Computed values

HSE06 run on CaCdCu4O6 [Pmm2] finished: DOS within ~0.4 eV of EF = 0.201 states/eV per atom
MACE-MPA-0 (machine-learned potential) run on CoPt5 [P4/mmm] finished: lowest optical-branch frequency at the BZ center (negative for an imaginary mode) = 53.86 cm-1
r²SCAN run on Mg2Zn2S3Te [Amm2] finished: ΔHf = -1.13 eV atom⁻¹
evGW@r2SCAN run on MgS [R3m] finished: calculated smallest direct gap = 5.891 eV
r²SCAN run on RuNi3Al4 [Im-3m] finished: mass density = 6.573 g cm⁻³, average nearest-neighbor distance = 2.509 Å, a = 5.795 Å, mean bond length between the Ru site and its 8 nearest neighbours = 2.509 Å
BLYP run on Ba2HgAsSb [P21/m] finished: average volume per atom = 40.5 Å³ per atom
AK13 run on AgLiCdSiS4 [I-4] finished: average high-frequency dielectric constant = 4.407, orientationally averaged refractive index in the long-wavelength limit = 2.099, birefringence (ne − no) = -0.058
PBEsol run on Cu2ZnSiS4 [Pmn21], at 5 GPa finished: lowest optical-branch frequency at the BZ center (negative for an imaginary mode) = 57.68 cm-1, average high-frequency dielectric constant = 7.729, orientationally averaged refractive index in the long-wavelength limit = 2.780
r2SCAN+SOC run on BaPtGa3 [I4mm] finished: DOS within ~0.2 eV of EF = 0.457 states/eV per atom
optPBE-vdW run on Ag2ZnSiS4 [I-42m] finished: ΔHf = -0.56 eV atom⁻¹
PBEsol run on AuGaO2 [P63/mmc] finished: ΔHf = -1.22 eV atom⁻¹
PBEsol run on chalcopyrite CuInS2 [I-42d] finished: average volume per atom = 20.8 Å³ per atom; vs measured: volume = 21.22 Å³/atom (diffraction)
PBEsol run on rutile-type IrO2 finished: DOS within ~0.2 eV of EF = 0.475 states/eV per atom
PET-OMAD-S+D3(BJ) (machine-learned potential) run on K2NaSbS2Se2 [Fmm2] finished: ΔHf = -0.90 eV atom⁻¹
optB88-vdW run on RbBaSrTlI6 [R3] finished: calculated bandgap = 3.72 eV
r2SCAN+SOC run on Y2TeS [R3m] (remark: doubtful: it includes the strain energy of another functional's geometry) finished: ΔHf = -1.96 eV atom⁻¹
PBEsol run on KNa2ZnH5 [Immm], -1.5% biaxial strain in the (001) plane (remark: without LO-TO splitting) finished: maximum zone-center phonon frequency (no LO-TO splitting) = 1362 cm-1
PBEsol run on Cr3Ge [Pm-3n], -1% biaxial strain in the (001) plane finished: DOS within ~0.2 eV of EF = 0.737 states/eV per atom, strain energy = 3.932 meV atom⁻¹, mean biaxial stress (tension positive) = -5.582 GPa
LDA run on GeMoCSn [P-4m2] finished: calculated bandgap = 0.00 eV
PBEsol run on Ag6AsPS8 [Pm] (remark: without LO-TO splitting) finished: maximum zone-center phonon frequency (no LO-TO splitting) = 500 cm-1
r²SCAN run on MgMnCo2 [P4/mmm], -0.75% biaxial strain in the (001) plane finished: a = 2.841 Å, c = 6.142 Å, mass density = 6.600 g cm⁻³, average nearest-neighbor distance = 2.469 Å, minimum first-shell coordination distance d_min of Co = 2.404 Å, largest Co–ligand distance in the first coordination shell = 2.841 Å
SevenNet-0 (machine-learned potential) run on K3NaO2 [P-4m2] finished: ΔHf = -1.06 eV atom⁻¹
PBEsol run on Y4PAsBiSb [P2/m] finished: average volume per atom = 25.9 Å³ per atom
PET-OMAD-S (machine-learned potential) run on HfZrVN2 [R3m] finished: Hill shear modulus = 102.1 GPa, Hill-averaged Young's modulus = 264.1 GPa, elastic stiffness constant C11 = 372.3 GPa, elastic stiffness constant C12 = 114.4 GPa, elastic stiffness constant C13 = 143.0 GPa, elastic stiffness constant C33 = 369.0 GPa
AM05 run on In2GaBSb2As2 [Pmm2] (remark: doubtful: it includes the strain energy of another functional's geometry) finished: ΔHf = 0.10 eV atom⁻¹
MACE-MPA-0+D3(BJ) (machine-learned potential) run on CsLiZnO2 [I-4m2] finished: elastic stiffness constant C44 = 11.77 GPa, VRH Poisson's ratio = 0.266, longitudinal sound speed in the polycrystalline material = 3.927 km/s, polycrystalline shear wave velocity = 2.217 km/s, Debye temperature from elastic wave velocities = 296.3 K
r2SCAN+rVV10 run on spinel CdAl2O4 [Fd-3m] finished: calculated smallest direct gap = 3.404 eV
B3PW91 run on BaCO3 [Imm2] finished: calculated bandgap = 6.37 eV
PBEsol run on CuAuBi3 [P21/m] finished: Hill shear modulus = 15.62 GPa, Hill-averaged Young's modulus = 42.73 GPa, VRH Poisson's ratio = 0.368, longitudinal sound speed in the polycrystalline material = 2.501 km/s, polycrystalline shear wave velocity = 1.144 km/s, Debye temperature from elastic wave velocities = 131.8 K
r²SCAN run on Ca2HfZrSbP3 [Pm], -0.5% biaxial strain in the (001) plane finished: average volume per atom = 22.7 Å³ per atom
r²SCAN run on ScInGa2N4 [R-3m], -2.4% biaxial strain in the (0001) plane finished: average volume per atom = 10.3 Å³ per atom
r2SCAN+D3(BJ) run on BiGaSeO6 [P312], on the lattice of BiGaTeO6 finished: lowest optical-branch frequency at the BZ center (negative for an imaginary mode) = 60.45 cm-1, average high-frequency dielectric constant = 5.223, orientationally averaged refractive index in the long-wavelength limit = 2.285, birefringence (ne − no) = 0.015